Computed values

DFT-r2SCAN run on Ga₂SrGeSiO₈ in P2₁/c, No. 14 finished: formation energy = -2.50 eV per atom
DFT-HSE06 run on VNbS₄ in Pmmn, No. 59 finished: computed band gap = 0.51 eV
DFT-HSE06 run on LiK₂RbGe₃Si in Pmn2₁, No. 31 finished: computed least direct gap = 2.03 eV, computed band gap with spin-orbit coupling = 1.73 eV
DFT-r2SCAN run on SnAuAc in F-43m, No. 216 finished: computed band gap = 0.00 eV
r²SCAN+U run on Hf₂NiSrO₆ in Pmn2₁, No. 31 (remark: the magnetic order is undecided) finished: net magnetic moment = 0.00 μB per atom
DFT-r2SCAN run on NbPtGe in Pnma finished: formation energy = -0.58 eV per atom
DFT-r2SCAN run on Fe₄Co₂O₉ in P-3c1, No. 165 finished: volume = 9.5 Å³ per atom
DFT-r2SCAN run on TcMn4Os3 in P-6m2, (10-10) surface finished: surface energy = 2.40 J/m²
r²SCAN+rVV10 run on Sr₂BC₅ in C2, No. 5 finished: shear modulus = 34 GPa, Young's modulus = 89 GPa
DFT-r2SCAN run on ZnCo₂Fe₂Nb₂Ti in P-4m2, No. 115 finished: largest atomic moment = 1.68 μB, magnetisation = 0.00 T, size of the spin polarisation at Fermi level = 0.00 %, lead of parallel spins over the best other order = -68 meV per magnetic atom
DFT-r2SCAN run on Al₃Fe₃Mn₂ in Immm, No. 71, (010) slab finished: surface energy = 1.93 J/m²
r²SCAN+rVV10 run on Y6O6Te2ClF in R3m finished: bulk modulus = 73 GPa
r²SCAN+U run on Sc₂FeMnO₆ in Pmn2₁, No. 31 finished: shear modulus = 81 GPa, Young's modulus = 213 GPa
DFT-r2SCAN run on Rh₂Nb₂B₃ in Cm, No. 8 finished: formation energy = -0.66 eV per atom
DFT-r2SCAN run on Co₄Fe₃B₃ in P6₃mc, No. 186, (10-11) slab finished: surface energy = 2.56 J/m²
DFT-HSE06 run on silver antimonate in Fd-3m, No. 227 finished: computed least direct gap = 2.12 eV, computed band gap with spin-orbit coupling = 2.00 eV [experimental value: optical gap 2.3 eV (at room temperature, by spectroscopic ellipsometry, on a polished pressed pellet), band gap 2.3 eV (powder, spectroscopic ellipsometry)]
DFT-r2SCAN run on LiNi8Si2 in Immm (remark: the magnetic order is undecided) finished: largest atomic moment = 0.05 μB, magnetisation = 0.02 T, size of the spin polarisation at Fermi level = 11 %, lead of parallel spins over the best other order = 0.0 meV per magnetic atom
DFT-r2SCAN run on PbNiF6 in Fm-3m finished: volume = 16.5 Å³ per atom [experimental value: PbNiF6 (R-3): volume 13.71 Å³/atom (diffraction)]
r²SCAN+U run on V₃O₄ in I4₁md, No. 109 finished: lead of parallel spins over the best other order = -68.4 meV per magnetic atom
DFT-r2SCAN run on CaZn2O3 in Cmc21 finished: volume = 13.3 Å³ per atom
r²SCAN+rVV10 run on SnGa₂HgAs₄ in I-4, No. 82 finished: volume = 25.1 Å³ per atom
r²SCAN+rVV10 run on Sc₂SiTe₅ in P4/mmm, No. 123 finished: volume = 27.5 Å³ per atom
r²SCAN+rVV10 run on BiNbO3 in P21 finished: formation energy = -2.25 eV per atom
DFT-r2SCAN run on magnesium orthosilicate in P4₁22, No. 91 finished: formation energy = -2.97 eV per atom [experimental value: Mg2SiO4 (olivine, Pnma): formation enthalpy -508.2 kcal/mol (298 K)]